Computed values

Crystal, Space group, Theory, Volume [Å³/atom], lab value
AuGa₂, "Fm-3m, No. 225", PBE+D3, 19.0, volume 18.57 Å³/atom (diffraction)